DFT results

In the lab, FeBr2 (P-3m1) shows a saturation moment per atom of 1.416 μB (in a saturating field, 4.2 K, magnetization above the metamagnetic transition at 3.15 T). When FeBr2 (P-3m1) is calculated with BLYP (remark: it relaxed far from the starting structure), the magnetic moment is 1.33 μB per atom.
Measurements on Zr2Ni (I4/mcm) find a = 6.483, c = 5.267 Å (CuAl2 (C16) type, 298 K). When C16 Zr$_2$Ni is calculated with BLYP, the lattice constant a is 6.563 Å and the lattice constant c is 5.338 Å.
In the lab, Cs2TeBr6 (Fm-3m) shows a volume of 35.71 Å³/atom (diffraction). When vacancy-ordered double perovskite Cs2TeBr6 (Fm-3m) is calculated with GGA-PBE, the volume is 40.4 Å³ per atom.
When spinel CdIn$_2$O$_4$ (Fd$\bar{3}$m) (at the r²SCAN equilibrium geometry) is calculated with PBE0, the calculated band gap is 3.21 eV.
In the lab, Cs2SnP2Se6 (P21/c) shows a band gap of 2.06 eV (monoclinic). When Cs$_2$SnP$_2$Se$_6$ (P2$_1$/c) is calculated with HSEsol, the calculated band gap is 2.75 eV.
When ErBiW2O9 (Pnma) (on the r2SCAN structure) is calculated with DD-r2SCANH (remark: 4f levels left out), the calculated band gap is 4.97 eV.
When B2 TiCo (Pm$\bar{3}$m) is calculated with optB88-vdW (remark: in its own antiferromagnetic order), the magnetic moment is 0.00 μB per atom.
Experimentally, MnMoO4 (C2/m) has a volume of 14.23 Å³/atom (diffraction). We ran PBE0 on α-MnMoO$_4$ and found that its volume is 14.4 Å³ per atom.
We ran rVV10 on FeCr$_2$O$_4$ (Fd$\bar{3}$m) and found that its spin moment of Fe is 3.07 μB and its spin moment of Cr is 2.32 μB.
Measurements on FeI2 (P-3m1) find a formation enthalpy of -24.2 kcal/mol, or -0.35 eV/atom (298 K). We ran r2SCAN+D3 on 1T-FeI$_2$ (remark: D3 may have made this false) and found that its formation energy is -0.33 eV per atom.
When AuTeI (P21/c) is measured, a = 7.313, b = 7.624, c = 7.255 Å (crystal structure determination, on the paper's own axes). We ran r2SCAN+D3 on AuTeI (P21/c) and found that its lattice constant a is 7.308 Å, its lattice constant b is 7.696 Å, its lattice constant c is 7.315 Å and its cell angle β is 105.67 degrees.
Experimentally, CaMgSiO4 (Pnma) has a bulk modulus of 113 GPa (monticellite, single crystal, pressure derivative assumed 4, static compression XRD). When monticellite (CaMgSiO$_4$) (Pnma) is calculated with PET-OMAD, Reuss's bound at 300 K, on a structure that the potential relaxed and DFT didn't, the bulk modulus is 98 GPa.
When KMgF3 (Pm-3m) is measured, the shear modulus is 48.8 GPa, the Poisson's ratio is 0.233 (cubic perovskite, 293 K, Hill average of single-crystal elastic constants, ultrasonic pulse), the C11 is 138 GPa and the C12 is 44.1 GPa (298 K, ultrasonic pulse superposition). When perovskite KMgF$_3$ (Pm$\bar{3}$m) is calculated with revPBE, the isotropic shear modulus is 38.2 GPa, the isotropic Young's modulus is 93.9 GPa, the isotropic Poisson's ratio is 0.229, the elastic constant C11 is 103 GPa, the elastic constant C12 is 35.1 GPa and the elastic constant C13 is 35.1 GPa.
Experimentally, SnSe (Pnma) has a shear modulus of 9.7 GPa (ultrasonic pulse echo), a Young's modulus of 39 GPa (α) and a Poisson's ratio of 0.22 (α). We ran vdW-DF2 on orthorhombic SnSe (Pnma) and found that its isotropic shear modulus is 8.66 GPa, its isotropic Young's modulus is 22.3 GPa, its isotropic Poisson's ratio is 0.289, its elastic constant C11 is 27.3 GPa, its elastic constant C12 is 6.0 GPa and its elastic constant C13 is 8.4 GPa.
Measurements on Ca4PrO(BO3)3 (Cm) find a volume of 13.05 Å³/atom (296 K, diffraction). We ran revPBE+D3 on Ca4PrO(BO3)3 (Cm) and found that its volume is 12.9 Å³ per atom.
When delafossite LaCuO$_2$ is calculated with rev-vdW-DF2, the calculated band gap is 2.53 eV.
When Td-WTe$_2$ is calculated with vdW-DF2, the magnetic moment is 0.00 μB per atom.
As measured, PbTe (Fm-3m) has a zone-centre TO phonon of 32 cm⁻¹. When B1 PbTe is calculated with GGA-PBE, the TO phonon at Γ is 24.3 cm⁻¹.
When BaDy2CuO5 (Pnma) is calculated with r2SCAN+D3 (remark: in its own antiferromagnetic order; 4f moments left out), the magnetic moment is 0.00 μB per atom.
Measurements on LaScO3 (Pnma) find a = 5.794, b = 8.095, c = 5.678 Å (295 K, on the paper's own axes). When orthorhombic LaScO3 (Pnma) is calculated with r2SCAN0, the lattice constant a is 5.772 Å, the lattice constant b is 8.065 Å and the lattice constant c is 5.656 Å.
We ran r2SCAN+U on CrF$_3$ (R$\bar{3}$c) and found that its calculated least direct gap is 3.56 eV.
As measured, Ta5Si3 (I4/mcm) has a volume of 15.44 Å³/atom (diffraction). When tetragonal Ta$_5$Si$_3$ is calculated with HSEsol, the volume is 15.5 Å³ per atom.
In experiments on CrSi2 (P6222), the smallest direct gap is 0.67 eV (optical absorption). We ran LDA on C40 CrSi$_2$ and found that its calculated least direct gap is 0.52 eV.
We ran GGA-PBE on geikielite (MgTiO$_3$) and found that its electronic permittivity is 4.71.